Calculated properties

According to SevenNet-l3i5 (machine-learned potential), α-tellurium dioxide [P41212] ((110) biaxial strain, ε = -2%) has a volume of 15.1 Å³ per atom. When unstrained TeO2 (P41212) is measured, the volume is 14.66 Å³/atom (diffraction).
At the r²SCAN+SOC level, AgGa2Zr [P4/mmm] shows a volume of 17.5 Å³ per atom.
At the HSE06 level, Ag6AsPS8 [Pm] (-2.4% uniaxial strain along [100]) shows a volume of 22.3 Å³ per atom.
At the PBEsol level, AlAs4BGa2 [R3m] shows a volume of 20.4 Å³ per atom.
According to mBEEF, O4RuTa [Cmmm] has a volume of 11.3 Å³ per atom.
At the PET-OMat-S (machine-learned potential) level, fluorite-type lanthanum dihydride [Fm-3m] ((110) biaxial strain, ε = +2%) shows a volume of 15.5 Å³ per atom. Experimentally, unstrained LaH2 (Fm-3m) has a volume of 15.00 Å³/atom (diffraction).
According to PET-OMAD-S (machine-learned potential), Sn4SSe2Te [C2/m] has a volume of 26.7 Å³ per atom.
According to TM, ordered In0.25Ga0.5Al0.25Sb [I-42m] has a volume of 29.9 Å³ per atom.
At the PBEsol level, As2B3InSb2 [P-4m2] shows a volume of 18.9 Å³ per atom.
According to r2SCAN, Bi3Sc4Te [Cmmm] has a volume of 26.7 Å³ per atom.
At the PBEsol level, cadmium oxide [Fm-3m] shows a volume of 12.9 Å³ per atom. In the lab, it shows a volume of 12.95 Å³/atom (diffraction).
According to PET-MAD-S 1.6 (machine-learned potential), Ag2Au2SnPbO4 [C2] (+1% biaxial strain in the (001) plane) has a volume of 17.5 Å³ per atom.
According to revPBE0, CdZn3S3Te [Cm] (+3% uniaxial strain along [100]) has a volume of 24.1 Å³ per atom.
According to PBEsol, ScAg [Cmcm] has a volume of 19.7 Å³ per atom. In the lab, ScAg (Pm-3m) shows a volume of 19.86 Å³/atom (diffraction).
At the PBEsol level, MoNbP3V [R3] ((0001) biaxial strain, ε = -0.8%) shows a volume of 14.1 Å³ per atom.
According to HSE06, CaGeO6Se [P312] has a volume of 11.6 Å³ per atom.